Calculated properties

Calculations on bismuth pentafluoride in I4/m with r2SCAN+rVV10 (remark: without LO-TO splitting) yield an ω_max(Γ) of 598 1/cm. Measurements on it find a highest zone-centre phonon of 618 cm⁻¹ (powder, 293 K, infrared spectroscopy).